DFT results

Ga3Al3P5As (Pmm2), +0.5% uniaxial strain along [100] by DFT-PBE => lattice constant a 3.944 Å, lattice constant b 11.77 Å, lattice constant c 5.520 Å, density 3.369 g/cm³, mean distance to the nearest neighbour 2.391 Å, shortest distance from Al to its first shell of neighbours 2.375 Å
Sn4Ge4Se7Te (Pm), +2% uniaxial strain along [100] by rVV10 => lattice constant a 9.207 Å, lattice constant b 4.119 Å, lattice constant c 11.76 Å, density 5.385 g/cm³, mean distance to the nearest neighbour 2.716 Å, shortest distance from Te to its first shell of neighbours 2.822 Å
MoCoSi (P-62m) by DFT-PBE => lattice constant a 6.031 Å, lattice constant c 3.625 Å, density 7.984 g/cm³, mean distance to the nearest neighbour 2.379 Å, shortest distance from Mo to its first shell of neighbours 2.508 Å, longest distance from Mo to its first shell of neighbours 3.141 Å
InAlSb<sub>2</sub> (Cm), -0.5% biaxial strain in the (100) plane by DFT-PBE => lattice constant a 6.442 Å, lattice constant b 5.717 Å, lattice constant c 6.374 Å, density 6.189 g/cm³, mean distance to the nearest neighbour 2.853 Å, shortest distance from In to its first shell of neighbours 2.961 Å
3R-MoSSe, -1% biaxial strain in the (0001) plane by PBE+D3(BJ) => lattice constant a 3.184 Å, lattice constant c 18.51 Å, density 6.343 g/cm³, mean distance to the nearest neighbour 2.437 Å, shortest distance from Mo to its first shell of neighbours 2.396 Å, longest distance from Mo to its first shell of neighbours 2.519 Å
In<sub>4</sub>PAs<sub>3</sub> (Pmm2) by DFT-PBEsol => lattice constant a 4.271 Å, lattice constant b 8.554 Å, lattice constant c 6.027 Å, density 5.392 g/cm³, mean distance to the nearest neighbour 2.595 Å, shortest distance from As to its first shell of neighbours 2.627 Å
BaMgTe2O7 (Ama2), -3% uniaxial strain along [100] by DFT-r2SCAN => lattice constant a 5.406 Å, lattice constant b 15.49 Å, lattice constant c 7.347 Å, density 5.709 g/cm³, mean distance to the nearest neighbour 1.981 Å, shortest distance from O to its first shell of neighbours 1.845 Å; vs measured: BaMgTe2O7 (Ama2): a = 5.558, b = 15.215, c = 7.307 Å (296 K, diffraction, on the paper's own axes)
TaNb<sub>2</sub>V<sub>3</sub>N<sub>6</sub> (Pm), -2% uniaxial strain along [010] by DFT-PBEsol => lattice constant a 5.651 Å, lattice constant b 2.787 Å, lattice constant c 7.398 Å, density 8.816 g/cm³, mean distance to the nearest neighbour 2.094 Å, shortest distance from Nb to its first shell of neighbours 2.105 Å
VMo4Si10 (I4/mmm), +0.8% uniaxial strain along [001] by DFT-PBEsol => lattice constant a 3.171 Å, lattice constant c 39.41 Å, density 5.998 g/cm³, mean distance to the nearest neighbour 2.575 Å, shortest distance from V to its first shell of neighbours 2.566 Å, longest distance from V to its first shell of neighbours 2.579 Å
NbWMo<sub>2</sub>Se<sub>8</sub> (P-6m2), -0.75% uniaxial strain along [1-100] by r2SCAN+rVV10 => lattice constant a 3.330 Å, lattice constant c 26.12 Å, density 7.251 g/cm³, mean distance to the nearest neighbour 2.543 Å, shortest distance from Mo to its first shell of neighbours 2.532 Å, longest distance from Mo to its first shell of neighbours 2.539 Å
Ga2AlAs2Sb (I-4m2) by DFT-PBE => lattice constant a 4.181 Å, lattice constant c 17.61 Å, density 4.725 g/cm³, mean distance to the nearest neighbour 2.533 Å
In<sub>2</sub>Ga<sub>3</sub>Al<sub>3</sub>N<sub>8</sub> (Pm), +0.5% biaxial strain in the (100) plane by DFT-PBEsol => lattice constant a 7.665 Å, lattice constant b 3.246 Å, lattice constant c 7.762 Å, density 5.443 g/cm³, mean distance to the nearest neighbour 1.939 Å, shortest distance from In to its first shell of neighbours 2.090 Å
C14 Laves phase NbFe2 (P63/mmc) by DFT-PBE => lattice constant a 4.811 Å, lattice constant c 7.835 Å, density 8.651 g/cm³, mean distance to the nearest neighbour 2.528 Å; vs measured: a = 4.82, c = 7.87 Å (MgZn2 type, inclusions in sintered Nd-Fe-B magnet)
L12 TiCo<sub>3</sub> by DFT-PBEsol => lattice constant a 3.543 Å, density 8.392 g/cm³, mean distance to the nearest neighbour 2.505 Å; vs measured: a = 3.612 Å (295 K)
2H-CuAlO<sub>2</sub> (P6<sub>3</sub>/mmc) by DFT-PBE => lattice constant a 2.882 Å, lattice constant c 11.39 Å, density 4.964 g/cm³, mean distance to the nearest neighbour 1.891 Å, shortest distance from Al to its first shell of neighbours 1.926 Å, longest distance from Al to its first shell of neighbours 1.926 Å; vs measured: a = 2.863, c = 11.314 Å; CuAlO2 (delafossite, R-3m): density = 5.06 g/cm³
Sn<sub>2</sub>S<sub>3</sub>Se (P3m1) by PBE+D3(BJ) => lattice constant a 3.709 Å, lattice constant c 23.50 Å, density 4.896 g/cm³, mean distance to the nearest neighbour 2.612 Å
Ba<sub>3</sub>Sr<sub>2</sub>Mn<sub>5</sub>O<sub>14</sub> (P-3m1) by PBE+U => lattice constant a 5.738 Å, lattice constant c 12.04 Å
WMoSi<sub>2</sub>C<sub>4</sub> (P3m1), P3m1 order with 20% unlike pairs by DFT-PBEsol => lattice constant a 3.092 Å, lattice constant c 11.02 Å, density 6.993 g/cm³, mean distance to the nearest neighbour 1.918 Å
Ni<sub>6</sub>B<sub>2</sub>Sn<sub>5</sub> (P-62m) by DFT-PBE => lattice constant a 6.455 Å, lattice constant c 5.385 Å
Ge<sub>2</sub>SbInTe<sub>5</sub> (P3m1) by r2SCAN+rVV10 => lattice constant a 4.239 Å, lattice constant c 34.13 Å, density 6.378 g/cm³, mean distance to the nearest neighbour 2.912 Å, shortest distance from Sb to its first shell of neighbours 2.971 Å, longest distance from Sb to its first shell of neighbours 3.217 Å; vs measured: Ge2SbInTe5 (trigonal, P-3m1): density = 6.4356 g/cm³ (X-ray density from lattice parameters)
Ge4SSe3 (Pm) by r2SCAN+rVV10 => lattice constant a 4.492 Å, lattice constant b 3.758 Å, lattice constant c 10.86 Å, density 5.070 g/cm³, mean distance to the nearest neighbour 2.506 Å
Ga2TeSe (Fmmm) by DFT-PBE => lattice constant a 6.564 Å, lattice constant b 11.33 Å, lattice constant c 11.44 Å, density 5.405 g/cm³, mean distance to the nearest neighbour 2.724 Å, shortest distance from Ga to its first shell of neighbours 2.472 Å
Rb<sub>2</sub>Mn<sub>3</sub>ZrF<sub>12</sub> (R-3m) by PBE+U => lattice constant a 7.686 Å, lattice constant c 20.09 Å
B<sub>2</sub>NP (P3m1) by r2SCAN+D3(BJ) => lattice constant a 2.700 Å, lattice constant c 18.94 Å, density 2.775 g/cm³, mean distance to the nearest neighbour 1.684 Å